{"formula": "ordered Cd0.5Zn0.5S", "sg": "R3m, No. 160", "xc": "PBEsol", "remark": "without LO-TO splitting", "highest-frequency Γ mode without LO–TO splitting [cm⁻¹]": 334}
{"formula": "Sc2SiGeSe6", "sg": "R3, No. 146", "case": "biaxially strained by -1.5% in the (0001) plane", "xc": "MACE-MPA-0+D3(BJ) (machine-learned potential)", "lowest zone-centre optic mode frequency (negative when imaginary) [cm⁻¹]": 73.25}
{"formula": "ordered PdAl0.5In1.5", "sg": "Pn-3m, No. 224", "xc": "PET-OMAD-S (machine-learned potential)", "compression modulus [GPa]": 92}
{"formula": "MgCuF4", "sg": "P21/c, No. 14", "xc": "BEEF-vdW", "formation enthalpy [eV per atom]": -2.65}
{"formula": "BaSrMgMoO6", "sg": "F-43m, No. 216", "case": "pressure: 20 GPa", "xc": "DD-r²SCANH", "computed lowest direct band-gap energy E_dir [eV]": 4.398}
{"formula": "V2S3", "sg": "R-3c, No. 167", "case": "pressure: 2 GPa", "xc": "PBEsol+DMFT", "maximum long-time d-shell magnetic moment in the paramagnetic phase [Bohr magnetons]": 0.736, "largest instantaneous d-shell magnetic moment [Bohr magnetons]": 1.985, "ratio of the quasiparticle effective mass to the band mass": 1.912}
{"formula": "NbN", "sg": "Pm-3m, No. 221", "xc": "optB88-vdW", "cell volume per atom [Å3/atom]": 12.9, "measured": "NbN (Fm-3m): volume 10.47 Å³/atom (diffraction)"}
{"formula": "NbNiAl", "sg": "F-43m", "xc": "PBEsol", "remark": "without LO-TO splitting", "highest-frequency Γ mode without LO–TO splitting [cm⁻¹]": 329}
{"formula": "LuScB2O6", "sg": "R-3, No. 148", "case": "uniaxial ε_[0001] = +1%, ε⊥ = 0", "xc": "HSE06", "computed lowest direct band-gap energy E_dir [eV]": 6.545, "ΔE vs. the undeformed cell [meV per atom]": 0.642, "tension-positive uniaxial stress [GPa]": 1.917}
{"formula": "K2HOCl", "sg": "P21/m", "case": "-1% uniaxial strain along [001]", "xc": "PBEsol+D3", "ΔE vs. the undeformed cell [meV per atom]": 0.220, "tension-positive uniaxial stress [GPa]": -0.339}
{"formula": "Au2Sn3In", "sg": "P-6m2, No. 187", "xc": "SevenNet-l3i5 (machine-learned potential)", "remark": "without LO-TO splitting", "highest-frequency Γ mode without LO–TO splitting [cm⁻¹]": 128}
{"formula": "WV2C2", "sg": "R-3m, No. 166", "case": "same cell size and shape as TiV2C2", "xc": "HSE06", "D(E) averaged from about 0.2 eV below to about 0.2 eV above EF [states/eV per atom]": 0.557}